DFT results

- tetragonal AlLaMoNaO$_{6}$ [P4/nmm, No. 129]: HSE06 hybrid DFT calculated lowest direct bandgap 1.59 eV, theoretical density 5.62 g/cc, signed distance to the hull of all other phases (positive above) 65 meV per atom
- BeB2O4 [Pna21]: PBE0 calculated lowest direct bandgap 11.26 eV, theoretical density 3.22 g/cc, signed distance to the hull of all other phases (positive above) 38 meV per atom
- ScTh3P2O3N [P3m1]: HSE06 hybrid DFT calculated lowest direct bandgap 2.02 eV
- CuGaVO5 [Pnma]: r2SCANh calculated lowest direct bandgap 3.12 eV, calculated energy gap including spin-orbit interaction 3.04 eV, theoretical density 4.66 g/cc
- hexagonal RbS$_{3}$Ta [P6$_{3}$mc, No. 186]: HSEsol calculated lowest direct bandgap 0.83 eV, calculated energy gap including spin-orbit interaction 0.83 eV, theoretical density 4.65 g/cc, signed distance to the hull of all other phases (positive above) 39 meV per atom
- monoclinic O$_{2}$Te [P2$_{1}$/c, No. 14]: r2SCAN+rVV10 calculated lowest direct bandgap 3.56 eV [experiment: O2Te (alpha-O2Te (paratellurite), P41212): smallest direct gap = 3.79 eV (powder, diffuse reflectance spectroscopy)]
- triclinic Se$_{3}$Si$_{2}$ [P-1, No. 2]: r2SCAN+rVV10 calculated lowest direct bandgap 2.65 eV
- orthorhombic BaO$_{5}$Zr$_{2}$ [Cmmm, No. 65]: HSE06 hybrid DFT calculated lowest direct bandgap 4.55 eV
- orthorhombic O$_{4}$TcTi [Pnc2, No. 30]: HSE06 hybrid DFT calculated lowest direct bandgap 2.40 eV
- orthorhombic AlN$_{3}$Sc$_{2}$ [Pnma, No. 62]: r2SCAN meta-GGA calculated lowest direct bandgap 1.26 eV
- orthorhombic AlCuN$_{4}$W$_{2}$ [Pnnm, No. 58]: HSE06 hybrid DFT calculated lowest direct bandgap 2.06 eV
- trigonal BiF$_{6}$KTl [P3, No. 143]: HSE06 hybrid DFT calculated lowest direct bandgap 3.85 eV, calculated energy gap including spin-orbit interaction 3.32 eV